DFT results

K₂(OH)Br [P2₁/m, No. 11] | r²SCAN+rVV10 | volume per atom 22.2 Å^3/atom
KTeF₅ (potassium pentafluorotellurate) [Pbcm, No. 57] | r2SCAN | theoretical minimum vertical gap between the valence and conduction bands 6.06 eV
ordered Hf₀.₅Zr₀.₅H₃ [Pm3̄, No. 200] | r2SCAN | ΔE_f -0.36 eV atom⁻¹
B20 PdGa | r²SCAN, from the optical spectrum | ħω_p (Drude) 4.71 eV
Au₂TlPb₂Sn [P4̄m2, No. 115] | PBEsol | volume per atom 26.5 Å^3/atom
BaCd₃Te₄ [P3₁21, No. 152] | r²SCAN+rVV10 | electron density-of-states effective mass 0.24 m_e | minimum directional electron effective mass 0.19 m_e | electron effective mass in the heaviest direction 0.30 m_e | interband spacing to the next-higher band at the electron band edge 0.31 eV | hole DOS mass 2.14 m_e | effective hole mass m_h* along the direction of smallest mass 1.16 m_e
LiZnGaO₃ [Cmc2₁, No. 36] | HSE06 | magnetization M 0.00 μB per atom
KCrSnS₄ [P2/m, No. 10] | HSE06 | theoretical electronic band gap 1.96 eV
CuIr₂Te₄ [P2/m, No. 10] | r2SCAN | volume per atom 22.6 Å^3/atom
Hf₇O₁₀F₈ [Pc, No. 7] | HSE06 | theoretical electronic band gap 6.16 eV
Rb₄KBi₂ [R3̄m, No. 166] | r²SCAN+rVV10 | volume per atom 47.4 Å^3/atom
Na₂TlBO₃ [Pmmn, No. 59] | DD-RSH-CAM with spin-orbit coupling | theoretical electronic band gap 4.79 eV
PbTaS₂ [P6₃/mmc, No. 194] | r2SCAN | signed spin polarisation of the current (majority +, minority −) 0.0 %
BeV₂O₆ [C2, No. 5] | r²SCAN+rVV10 | ΔE_f -2.60 eV atom⁻¹
BaGe₆ [Cmcm, No. 63] | r²SCAN+rVV10 | volume per atom 22.7 Å^3/atom [experimental value: volume 22.73 Å³/atom (293 K, diffraction)]
ordered chalcopyrite zinc tin phosphide | HSE06 | theoretical electronic band gap 1.69 eV [experimental value: band gap 1.45 eV (298 K)]
A15 Mo₃Ga | PBEsol with the coupling to phonons | electronic specific heat coefficient γ 6.62 mJ/(mol K²)
Pb₂CuIn₃Se₇ [Cm, No. 8] | r2SCAN | magnetization M 0.00 μB per atom
SrGaH [R3̄m, No. 166] | r2SCAN | theoretical density 4.09 g/cc | E_compound − E_competing phases 66 meV per atom | cohesive energy 2.89 eV atom⁻¹ | electronic density of states at the Fermi level N(E_F) 0.27 per eV per atom
AgMgAuO₄ [Imma, No. 74] | HSE06 | theoretical electronic band gap 2.05 eV
NaSnTeI [P4/nmm, No. 129] | r²SCAN+rVV10 with independent particles and G0W0's gap | IPA optical dielectric constant 17.96 | polarization-dependent absorption edge shift 0.30 eV | theoretical maximum solar cell efficiency for a film 500 nm thick 26.5 %
Sb [Pm-3m], no spin | r²SCAN+rVV10 | ΔE_f 0.05 eV atom⁻¹ [experimental value: Sb (amorphous, IV, explosive): formation enthalpy 2.54 kcal/mol (298 K, relative to crystalline Sb III)]
TbZrSb [I4/mmm] | r²SCAN+rVV10 | volume per atom 25.2 Å^3/atom
Mg₂IrPt₂Zn [P3m1, No. 156] | r2SCAN | theoretical density 13.23 g/cc | E_compound − E_competing phases 43 meV per atom | cohesive energy 4.53 eV atom⁻¹ | electronic density of states at the Fermi level N(E_F) 0.207 per eV per atom